{"compound": "Ga2Te5 (digallium pentatelluride)", "space_group": "C2/m", "system": "temperature: 300", "method": "r2SCAN+rVV10", "highest principal lattice thermal conductivity (LTC) at room temperature from an r2SCAN phonon BTE calculation [W m-1 K-1]": 6.10, "average LTC at room temperature excluding isotope scattering, from r2SCAN Boltzmann transport calculations [W m-1 K-1]": 2.89, "r2SCAN BTE 4ph share of heat-carrying phonon scattering at room temperature [%]": 10.6, "r2SCAN BTE mean free path Λ50 at 50% thermal conductivity accumulation at room temperature [nm]": 24.5, "lattice thermal conductivity along the a axis at room temperature from the Boltzmann transport equation with r2SCAN [W m-1 K-1]": 1.61, "lattice thermal conductivity along the b axis at room temperature (BTE, r2SCAN) [W m-1 K-1]": 6.10}
{"compound": "Pb4HfSn2TeO13", "space_group": "P2_1", "system": "temperature: 300", "method": "r2SCAN meta-GGA", "highest principal lattice thermal conductivity (LTC) at room temperature from an r2SCAN phonon BTE calculation [W m-1 K-1]": 0.91, "average LTC at room temperature excluding isotope scattering, from r2SCAN Boltzmann transport calculations [W m-1 K-1]": 0.86, "r2SCAN BTE 4ph share of heat-carrying phonon scattering at room temperature [%]": 14.0, "r2SCAN BTE mean free path Λ50 at 50% thermal conductivity accumulation at room temperature [nm]": 0.8, "lattice thermal conductivity along the a axis at room temperature from the Boltzmann transport equation with r2SCAN [W m-1 K-1]": 0.81, "lattice thermal conductivity along the b axis at room temperature (BTE, r2SCAN) [W m-1 K-1]": 0.86}
{"compound": "chalcopyrite zinc germanium nitride", "system": "temperature: 300", "method": "r2SCAN meta-GGA", "highest principal lattice thermal conductivity (LTC) at room temperature from an r2SCAN phonon BTE calculation [W m-1 K-1]": 69.29, "average LTC at room temperature excluding isotope scattering, from r2SCAN Boltzmann transport calculations [W m-1 K-1]": 70.13, "r2SCAN BTE 4ph share of heat-carrying phonon scattering at room temperature [%]": 3.4, "r2SCAN BTE mean free path Λ50 at 50% thermal conductivity accumulation at room temperature [nm]": 314.2, "lattice thermal conductivity along the a axis at room temperature from the Boltzmann transport equation with r2SCAN [W m-1 K-1]": 61.64, "lattice thermal conductivity along the b axis at room temperature (BTE, r2SCAN) [W m-1 K-1]": 61.64}
{"compound": "Zn3BeS4", "space_group": "P6_3mc", "system": "temperature: 300", "method": "r2SCAN meta-GGA", "highest principal lattice thermal conductivity (LTC) at room temperature from an r2SCAN phonon BTE calculation [W m-1 K-1]": 19.37, "average LTC at room temperature excluding isotope scattering, from r2SCAN Boltzmann transport calculations [W m-1 K-1]": 19.04, "r2SCAN BTE 4ph share of heat-carrying phonon scattering at room temperature [%]": 8.6, "r2SCAN BTE mean free path Λ50 at 50% thermal conductivity accumulation at room temperature [nm]": 242.4, "lattice thermal conductivity along the a axis at room temperature from the Boltzmann transport equation with r2SCAN [W m-1 K-1]": 17.24, "lattice thermal conductivity along the b axis at room temperature (BTE, r2SCAN) [W m-1 K-1]": 17.24}
{"compound": "NaAgIn2Se4", "space_group": "R-3m", "system": "temperature: 300", "method": "r2SCAN meta-GGA", "highest principal lattice thermal conductivity (LTC) at room temperature from an r2SCAN phonon BTE calculation [W m-1 K-1]": 1.09, "average LTC at room temperature excluding isotope scattering, from r2SCAN Boltzmann transport calculations [W m-1 K-1]": 0.90, "r2SCAN BTE 4ph share of heat-carrying phonon scattering at room temperature [%]": 18.0, "r2SCAN BTE mean free path Λ50 at 50% thermal conductivity accumulation at room temperature [nm]": 2.0, "lattice thermal conductivity along the a axis at room temperature from the Boltzmann transport equation with r2SCAN [W m-1 K-1]": 1.09, "lattice thermal conductivity along the b axis at room temperature (BTE, r2SCAN) [W m-1 K-1]": 1.09}
{"compound": "MgAl2O4 spinel", "space_group": "Fd-3m", "method": "r2SCAN meta-GGA", "highest principal lattice thermal conductivity (LTC) at room temperature from an r2SCAN phonon BTE calculation [W m-1 K-1]": 35.76}
{"compound": "CuCdSnGeSiAs5", "space_group": "P1", "system": "temperature: 300", "method": "r2SCAN+rVV10", "highest principal lattice thermal conductivity (LTC) at room temperature from an r2SCAN phonon BTE calculation [W m-1 K-1]": 7.56, "average LTC at room temperature excluding isotope scattering, from r2SCAN Boltzmann transport calculations [W m-1 K-1]": 7.47, "r2SCAN BTE 4ph share of heat-carrying phonon scattering at room temperature [%]": 9.5, "r2SCAN BTE mean free path Λ50 at 50% thermal conductivity accumulation at room temperature [nm]": 223.1, "lattice thermal conductivity along the a axis at room temperature from the Boltzmann transport equation with r2SCAN [W m-1 K-1]": 7.29, "lattice thermal conductivity along the b axis at room temperature (BTE, r2SCAN) [W m-1 K-1]": 7.33}
{"compound": "CaCuPt2O6", "space_group": "Cmmm", "system": "temperature: 300", "method": "r2SCAN meta-GGA", "remark": "without scattering by spins", "highest principal lattice thermal conductivity (LTC) at room temperature from an r2SCAN phonon BTE calculation [W m-1 K-1]": 57.55, "average LTC at room temperature excluding isotope scattering, from r2SCAN Boltzmann transport calculations [W m-1 K-1]": 39.00, "lattice thermal conductivity along the a axis at room temperature from the Boltzmann transport equation with r2SCAN [W m-1 K-1]": 31.87, "lattice thermal conductivity along the b axis at room temperature (BTE, r2SCAN) [W m-1 K-1]": 25.63, "lattice thermal conductivity along the c axis at room temperature (BTE, r2SCAN) [W m-1 K-1]": 57.55}
{"compound": "IrPTe", "space_group": "P213", "system": "temperature: 300", "method": "r2SCAN meta-GGA", "highest principal lattice thermal conductivity (LTC) at room temperature from an r2SCAN phonon BTE calculation [W m-1 K-1]": 36.27, "average LTC at room temperature excluding isotope scattering, from r2SCAN Boltzmann transport calculations [W m-1 K-1]": 39.02, "r2SCAN BTE 4ph share of heat-carrying phonon scattering at room temperature [%]": 4.0, "r2SCAN BTE mean free path Λ50 at 50% thermal conductivity accumulation at room temperature [nm]": 166.3, "lattice thermal conductivity along the a axis at room temperature from the Boltzmann transport equation with r2SCAN [W m-1 K-1]": 36.27, "lattice thermal conductivity along the b axis at room temperature (BTE, r2SCAN) [W m-1 K-1]": 36.27}
{"compound": "LiMoO2", "space_group": "P-1", "method": "r2SCAN meta-GGA", "highest principal lattice thermal conductivity (LTC) at room temperature from an r2SCAN phonon BTE calculation [W m-1 K-1]": 9.58}
{"compound": "Cu5MgGe2O8", "space_group": "C2/m", "system": "temperature: 300", "method": "r2SCAN meta-GGA", "remark": "without scattering by spins", "highest principal lattice thermal conductivity (LTC) at room temperature from an r2SCAN phonon BTE calculation [W m-1 K-1]": 24.26, "average LTC at room temperature excluding isotope scattering, from r2SCAN Boltzmann transport calculations [W m-1 K-1]": 19.93}
{"compound": "Mg3CdSe4", "space_group": "P-43m", "method": "r2SCAN+rVV10", "highest principal lattice thermal conductivity (LTC) at room temperature from an r2SCAN phonon BTE calculation [W m-1 K-1]": 8.50}
{"compound": "KAl2GeAs", "space_group": "P2/m", "method": "r2SCAN+rVV10", "highest principal lattice thermal conductivity (LTC) at room temperature from an r2SCAN phonon BTE calculation [W m-1 K-1]": 8.20}
{"compound": "zinc blende cadmium telluride", "system": "temperature: 300", "method": "r2SCAN+rVV10", "highest principal lattice thermal conductivity (LTC) at room temperature from an r2SCAN phonon BTE calculation [W m-1 K-1]": 5.49, "average LTC at room temperature excluding isotope scattering, from r2SCAN Boltzmann transport calculations [W m-1 K-1]": 5.62, "r2SCAN BTE 4ph share of heat-carrying phonon scattering at room temperature [%]": 36.1, "r2SCAN BTE mean free path Λ50 at 50% thermal conductivity accumulation at room temperature [nm]": 154.8, "lattice thermal conductivity along the a axis at room temperature from the Boltzmann transport equation with r2SCAN [W m-1 K-1]": 5.49, "lattice thermal conductivity along the b axis at room temperature (BTE, r2SCAN) [W m-1 K-1]": 5.49, "expt.": "thermal conductivity 7.5 W/(m K) (300 K)"}
{"compound": "Cu2HgSiTe4", "space_group": "I-4", "system": "temperature: 300", "method": "r2SCAN meta-GGA", "highest principal lattice thermal conductivity (LTC) at room temperature from an r2SCAN phonon BTE calculation [W m-1 K-1]": 1.89, "average LTC at room temperature excluding isotope scattering, from r2SCAN Boltzmann transport calculations [W m-1 K-1]": 1.83, "r2SCAN BTE 4ph share of heat-carrying phonon scattering at room temperature [%]": 19.7, "r2SCAN BTE mean free path Λ50 at 50% thermal conductivity accumulation at room temperature [nm]": 86.1, "lattice thermal conductivity along the a axis at room temperature from the Boltzmann transport equation with r2SCAN [W m-1 K-1]": 1.89, "lattice thermal conductivity along the b axis at room temperature (BTE, r2SCAN) [W m-1 K-1]": 1.89}
{"compound": "KYMg2Se4", "space_group": "P-3m1", "system": "temperature: 300", "method": "r2SCAN meta-GGA", "highest principal lattice thermal conductivity (LTC) at room temperature from an r2SCAN phonon BTE calculation [W m-1 K-1]": 8.50, "average LTC at room temperature excluding isotope scattering, from r2SCAN Boltzmann transport calculations [W m-1 K-1]": 6.82, "r2SCAN BTE 4ph share of heat-carrying phonon scattering at room temperature [%]": 13.0, "r2SCAN BTE mean free path Λ50 at 50% thermal conductivity accumulation at room temperature [nm]": 35.3, "lattice thermal conductivity along the a axis at room temperature from the Boltzmann transport equation with r2SCAN [W m-1 K-1]": 8.50, "lattice thermal conductivity along the b axis at room temperature (BTE, r2SCAN) [W m-1 K-1]": 8.50}
{"compound": "YSi3O", "space_group": "P-3m1", "system": "temperature: 300", "method": "r2SCAN+rVV10", "highest principal lattice thermal conductivity (LTC) at room temperature from an r2SCAN phonon BTE calculation [W m-1 K-1]": 27.38, "average LTC at room temperature excluding isotope scattering, from r2SCAN Boltzmann transport calculations [W m-1 K-1]": 22.36, "r2SCAN BTE 4ph share of heat-carrying phonon scattering at room temperature [%]": 3.8, "r2SCAN BTE mean free path Λ50 at 50% thermal conductivity accumulation at room temperature [nm]": 47.7, "lattice thermal conductivity along the a axis at room temperature from the Boltzmann transport equation with r2SCAN [W m-1 K-1]": 27.38, "lattice thermal conductivity along the b axis at room temperature (BTE, r2SCAN) [W m-1 K-1]": 27.38}
{"compound": "CsDyCdTe3", "space_group": "Cmcm", "system": "temperature: 300", "method": "r2SCAN+rVV10", "highest principal lattice thermal conductivity (LTC) at room temperature from an r2SCAN phonon BTE calculation [W m-1 K-1]": 1.59, "average LTC at room temperature excluding isotope scattering, from r2SCAN Boltzmann transport calculations [W m-1 K-1]": 1.07, "r2SCAN BTE 4ph share of heat-carrying phonon scattering at room temperature [%]": 13.0, "r2SCAN BTE mean free path Λ50 at 50% thermal conductivity accumulation at room temperature [nm]": 15.5, "lattice thermal conductivity along the a axis at room temperature from the Boltzmann transport equation with r2SCAN [W m-1 K-1]": 1.59, "lattice thermal conductivity along the b axis at room temperature (BTE, r2SCAN) [W m-1 K-1]": 0.46}
{"compound": "CrGeS3", "space_group": "R-3", "system": "temperature: 300", "method": "r2SCAN+rVV10", "remark": "without scattering by spins", "highest principal lattice thermal conductivity (LTC) at room temperature from an r2SCAN phonon BTE calculation [W m-1 K-1]": 29.09, "average LTC at room temperature excluding isotope scattering, from r2SCAN Boltzmann transport calculations [W m-1 K-1]": 21.22, "lattice thermal conductivity along the a axis at room temperature from the Boltzmann transport equation with r2SCAN [W m-1 K-1]": 29.09, "lattice thermal conductivity along the b axis at room temperature (BTE, r2SCAN) [W m-1 K-1]": 29.09, "lattice thermal conductivity along the c axis at room temperature (BTE, r2SCAN) [W m-1 K-1]": 3.13}
{"compound": "titanite-type CaAlSiO4F", "method": "r2SCAN meta-GGA", "highest principal lattice thermal conductivity (LTC) at room temperature from an r2SCAN phonon BTE calculation [W m-1 K-1]": 9.38}
{"compound": "K2Ba4Sn7Sb2O24", "space_group": "P-1", "system": "temperature: 300", "method": "r2SCAN meta-GGA", "highest principal lattice thermal conductivity (LTC) at room temperature from an r2SCAN phonon BTE calculation [W m-1 K-1]": 5.24, "average LTC at room temperature excluding isotope scattering, from r2SCAN Boltzmann transport calculations [W m-1 K-1]": 3.54, "r2SCAN BTE 4ph share of heat-carrying phonon scattering at room temperature [%]": 5.2, "r2SCAN BTE mean free path Λ50 at 50% thermal conductivity accumulation at room temperature [nm]": 35.6, "lattice thermal conductivity along the a axis at room temperature from the Boltzmann transport equation with r2SCAN [W m-1 K-1]": 1.85, "lattice thermal conductivity along the b axis at room temperature (BTE, r2SCAN) [W m-1 K-1]": 3.54}
{"compound": "Li2SiO3 (lithium metasilicate)", "space_group": "Cmc2_1", "system": "temperature: 300", "method": "r2SCAN meta-GGA", "highest principal lattice thermal conductivity (LTC) at room temperature from an r2SCAN phonon BTE calculation [W m-1 K-1]": 15.78, "average LTC at room temperature excluding isotope scattering, from r2SCAN Boltzmann transport calculations [W m-1 K-1]": 13.44, "r2SCAN BTE 4ph share of heat-carrying phonon scattering at room temperature [%]": 6.9, "r2SCAN BTE mean free path Λ50 at 50% thermal conductivity accumulation at room temperature [nm]": 46.3, "lattice thermal conductivity along the a axis at room temperature from the Boltzmann transport equation with r2SCAN [W m-1 K-1]": 11.22, "lattice thermal conductivity along the b axis at room temperature (BTE, r2SCAN) [W m-1 K-1]": 12.77}
{"compound": "zincite (zinc oxide)", "method": "r2SCAN meta-GGA", "highest principal lattice thermal conductivity (LTC) at room temperature from an r2SCAN phonon BTE calculation [W m-1 K-1]": 53.28}
{"compound": "wurtzite silicon carbide", "system": "temperature: 300, grain: 20", "method": "r2SCAN+rVV10", "highest principal lattice thermal conductivity (LTC) at room temperature from an r2SCAN phonon BTE calculation [W m-1 K-1]": 510.44, "average LTC at room temperature excluding isotope scattering, from r2SCAN Boltzmann transport calculations [W m-1 K-1]": 550.17, "r2SCAN BTE 4ph share of heat-carrying phonon scattering at room temperature [%]": 1.0, "r2SCAN BTE mean free path Λ50 at 50% thermal conductivity accumulation at room temperature [nm]": 950.0, "lattice thermal conductivity along the a axis at room temperature from the Boltzmann transport equation with r2SCAN [W m-1 K-1]": 510.44, "lattice thermal conductivity along the b axis at room temperature (BTE, r2SCAN) [W m-1 K-1]": 510.44, "expt.": "SiC (hexagonal α, P63mc): thermal conductivity 490 W/(m K) (single crystal, in the basal plane, 298 K)"}
{"compound": "SiTe2", "space_group": "I-42d", "system": "temperature: 300", "method": "r2SCAN meta-GGA", "highest principal lattice thermal conductivity (LTC) at room temperature from an r2SCAN phonon BTE calculation [W m-1 K-1]": 3.60, "average LTC at room temperature excluding isotope scattering, from r2SCAN Boltzmann transport calculations [W m-1 K-1]": 3.37, "r2SCAN BTE 4ph share of heat-carrying phonon scattering at room temperature [%]": 10.3, "r2SCAN BTE mean free path Λ50 at 50% thermal conductivity accumulation at room temperature [nm]": 31.3, "lattice thermal conductivity along the a axis at room temperature from the Boltzmann transport equation with r2SCAN [W m-1 K-1]": 3.09, "lattice thermal conductivity along the b axis at room temperature (BTE, r2SCAN) [W m-1 K-1]": 3.09}
{"compound": "B2O3", "space_group": "Pbcn", "system": "temperature: 300", "method": "r2SCAN meta-GGA", "highest principal lattice thermal conductivity (LTC) at room temperature from an r2SCAN phonon BTE calculation [W m-1 K-1]": 83.61, "average LTC at room temperature excluding isotope scattering, from r2SCAN Boltzmann transport calculations [W m-1 K-1]": 83.75, "r2SCAN BTE 4ph share of heat-carrying phonon scattering at room temperature [%]": 4.0, "r2SCAN BTE mean free path Λ50 at 50% thermal conductivity accumulation at room temperature [nm]": 165.3, "lattice thermal conductivity along the a axis at room temperature from the Boltzmann transport equation with r2SCAN [W m-1 K-1]": 82.85, "lattice thermal conductivity along the b axis at room temperature (BTE, r2SCAN) [W m-1 K-1]": 79.19, "expt.": "B2O3 (amorphous): thermal conductivity 0.58 W/(m K) (300 K)"}
{"compound": "In3AsS3", "space_group": "Cm", "method": "r2SCAN+rVV10", "highest principal lattice thermal conductivity (LTC) at room temperature from an r2SCAN phonon BTE calculation [W m-1 K-1]": 3.72}
{"compound": "wurtzite aluminum arsenide", "system": "temperature: 300", "method": "r2SCAN meta-GGA", "highest principal lattice thermal conductivity (LTC) at room temperature from an r2SCAN phonon BTE calculation [W m-1 K-1]": 85.66, "average LTC at room temperature excluding isotope scattering, from r2SCAN Boltzmann transport calculations [W m-1 K-1]": 85.21, "r2SCAN BTE 4ph share of heat-carrying phonon scattering at room temperature [%]": 19.2, "r2SCAN BTE mean free path Λ50 at 50% thermal conductivity accumulation at room temperature [nm]": 335.7, "lattice thermal conductivity along the a axis at room temperature from the Boltzmann transport equation with r2SCAN [W m-1 K-1]": 85.66, "lattice thermal conductivity along the b axis at room temperature (BTE, r2SCAN) [W m-1 K-1]": 85.66, "expt.": "AlAs (F-43m): thermal conductivity 91 W/(m K) (300 K, handbook value)"}
{"compound": "Cs2AgIn3Te6", "space_group": "C2/c", "system": "temperature: 300", "method": "r2SCAN+rVV10", "highest principal lattice thermal conductivity (LTC) at room temperature from an r2SCAN phonon BTE calculation [W m-1 K-1]": 0.25, "average LTC at room temperature excluding isotope scattering, from r2SCAN Boltzmann transport calculations [W m-1 K-1]": 0.24, "r2SCAN BTE 4ph share of heat-carrying phonon scattering at room temperature [%]": 36.2, "r2SCAN BTE mean free path Λ50 at 50% thermal conductivity accumulation at room temperature [nm]": 2.1, "lattice thermal conductivity along the a axis at room temperature from the Boltzmann transport equation with r2SCAN [W m-1 K-1]": 0.25, "lattice thermal conductivity along the b axis at room temperature (BTE, r2SCAN) [W m-1 K-1]": 0.25}
{"compound": "ZnGeTeO6", "space_group": "P312", "method": "r2SCAN meta-GGA", "highest principal lattice thermal conductivity (LTC) at room temperature from an r2SCAN phonon BTE calculation [W m-1 K-1]": 8.93}
{"compound": "Hg2GaTe3Br", "space_group": "P21", "system": "temperature: 300", "method": "r2SCAN+rVV10", "highest principal lattice thermal conductivity (LTC) at room temperature from an r2SCAN phonon BTE calculation [W m-1 K-1]": 0.49, "average LTC at room temperature excluding isotope scattering, from r2SCAN Boltzmann transport calculations [W m-1 K-1]": 0.40, "r2SCAN BTE 4ph share of heat-carrying phonon scattering at room temperature [%]": 26.6, "r2SCAN BTE mean free path Λ50 at 50% thermal conductivity accumulation at room temperature [nm]": 24.1, "lattice thermal conductivity along the a axis at room temperature from the Boltzmann transport equation with r2SCAN [W m-1 K-1]": 0.42, "lattice thermal conductivity along the b axis at room temperature (BTE, r2SCAN) [W m-1 K-1]": 0.36}
{"compound": "CsMgH3", "space_group": "P63/mmc", "method": "r2SCAN meta-GGA", "highest principal lattice thermal conductivity (LTC) at room temperature from an r2SCAN phonon BTE calculation [W m-1 K-1]": 3.16}